* FePt2Ni (P3m1, trigonal): PET-OMat-S (machine-learned potential) K_0 207 GPa
* ordered WSe1.75S0.25 (Cm, monoclinic), -3% biaxial strain in the (001) plane, other dimensions held: PET-OMAD-S+D3(BJ) (machine-learned potential) energy relative to the unstrained structure 21.30 meV/atom, average in-plane stress (tensile positive) -6.831 GPa
* AgGaSeTe (P3m1, trigonal): PBE+D3(BJ) ρ 5.722 g cm⁻³, mean distance to the closest neighbouring atom 2.603 Å, length of lattice vector a 4.511 Å, c lattice constant 12.65 Å, average nearest-neighbor distance at the 4-coordinate Ag site 2.656 Å
* WSeS (tungsten sulfoselenide) (P-6m2, hexagonal): GFN1-xTB (tight binding) calculated band-gap energy 0.97 eV; vs expt.: WSeS (P3m1): optical gap 1.9 eV (film, 1 layer, 0 K, photoluminescence)
* HfSnSSe3 (P3m1, trigonal), -3% biaxial strain in the (0001) plane: HSE06@PBE calculated band-gap energy 0.83 eV
* HfZrC2O8 (I-4m2), at 3 GPa: GGA-PBEsol electron effective mass 1.64 m_0
* TiF3 (Pm-3m): SCAN DOS near E_F (about ±0.4 eV) 0.511 states/eV per atom, spin polarization near E_F 99.85 %, highest spin magnetic moment among all atomic sites 0.930 μ_B
* AlB2-type niobium diboride (P6/mmm, hexagonal), +2% uniaxial strain along [0001]: SevenNet-l3i5 (machine-learned potential) energy relative to the unstrained structure 3.276 meV/atom, tension-positive uniaxial stress 5.479 GPa
* SiC (silicon carbide) (P6_3/mmc, hexagonal): rev-vdW-DF2 cell volume per atom 14.5 Å³ per atom; vs expt.: SiC (R3m): volume 10.33 Å³/atom (diffraction)
* Y2BiO2 (I4/mmm, tetragonal): r2SCAN meta-GGA (remark: without LO-TO splitting) maximum zone-center phonon frequency (no LO-TO splitting) 537 cm⁻¹
* Ni2AsP2O10 (P2_1/m, monoclinic): PBE+U highest spin magnetic moment among all atomic sites 1.840 μ_B
* ordered HfS0.25Se1.75 (Cm, monoclinic): PBE+D3(BJ) formation energy from the elements -1.38 eV per atom
* BiCl3 (bismuth chloride) (P6_3/m, hexagonal): HSE06 hybrid DFT calculated band-gap energy 3.80 eV
* TaVMoO8 (Cm), -1.5% biaxial strain in the (010) plane: GGA-PBEsol calculated minimum direct band gap 1.515 eV
* Ge2NbAsTe5 (P3m1, trigonal): rev-vdW-DF2 cell volume per atom 26.9 Å³ per atom
* ordered Hf0.5Zr0.5GeO4 (I-4, tetragonal), -2% biaxial strain in the (001) plane: r2SCAN meta-GGA calculated minimum direct band gap 5.134 eV
* 2H-gallium antimonide: GGA-PBEsol cell volume per atom 28.5 Å³ per atom
* NaTiSSe (Pmm2, orthorhombic), +3% biaxial strain in the (001) plane: DFT-LDA calculated band-gap energy 0.00 eV
* La2ScAlSe6 (P4/mmm, tetragonal): r2SCAN meta-GGA ρ 5.426 g cm⁻³, mean distance to the closest neighbouring atom 2.672 Å, length of lattice vector a 5.039 Å, c lattice constant 9.925 Å, average distance from the Se site to the atoms in its nearest-neighbour shell 2.492 Å
* ordered CuGa0.25Al1.75 (R3m, rhombohedral): GGA-PBEsol DOS near E_F (about ±0.4 eV) 0.281 states/eV per atom
* MoTe2 (molybdenum ditelluride), sheet: GGA-PBE (remark: without LO-TO splitting) maximum zone-center phonon frequency (no LO-TO splitting) 278 cm⁻¹
* Cs2LiBiBr6 (Fm-3m, cubic): HSE06@PBE calculated minimum direct band gap 4.121 eV
* Ba2YNbO6 (Fm-3m), -4.5% uniaxial strain along [111], other dimensions held: GGA-PBEsol mean distance to the closest neighbouring atom 2.163 Å, minimum distance from O to its nearest neighbors 1.966 Å, maximum first-shell bond length around oxygen 2.177 Å
* CaF2 (Pnma), -1% uniaxial strain along [010]: r2SCAN meta-GGA length of lattice vector a 5.951 Å, cell parameter along the b axis 3.528 Å, c lattice constant 7.015 Å, ρ 3.521 g cm⁻³, mean distance to the closest neighbouring atom 2.319 Å, minimum distance from Ca to its nearest neighbors 2.286 Å; vs expt.: CaF2 (Pnma): a = 6.018, b = 3.614, c = 7.023 Å (single crystal, single-crystal X-ray diffraction, on the paper's own axes); unstrained CaF2 (fluorite, Fm-3m): density 3.179 g/cm³ (at STP)
* Ni4TiSi3 (R3, rhombohedral): GGA-PBE cell volume per atom 12.1 Å³ per atom
* SnSSe, sheet: GGA-PBE conduction band minimum below the vacuum level 5.24 eV
* LuIn2Ga (P4/mmm, tetragonal), +0.8% uniaxial strain along [100]: GGA-PBEsol c lattice constant 4.479 Å, ρ 9.166 g cm⁻³, mean distance to the closest neighbouring atom 3.097 Å, minimum distance from In to its nearest neighbors 3.097 Å, maximum first-shell bond length around indium 3.141 Å, ⟨ε_⊥⟩ -0.244 %
* In2NAs (R3m): r2SCAN meta-GGA DOS near E_F (about ±0.2 eV) 0.109 states/eV per atom
* ordered W0.5Mo0.5Te2 (P-6m2, hexagonal), at 1.5 GPa: HSE06@PBE calculated band-gap energy 0.99 eV
* TiMoAl6 (P4/mmm, tetragonal), -3.6% biaxial strain in the (001) plane: r2SCAN meta-GGA DOS near E_F (about ±0.2 eV) 0.232 states/eV per atom
* KBiTi2O6 (Amm2), on the lattice of KBiHf2O6: GGA-PBE (remark: doubtful) electron effective mass 1.02 m_0
* InGa2Sb3 (I-4m2, tetragonal), -1.2% biaxial strain in the (100) plane: GGA-PBEsol (remark: without LO-TO splitting) maximum zone-center phonon frequency (no LO-TO splitting) 214 cm⁻¹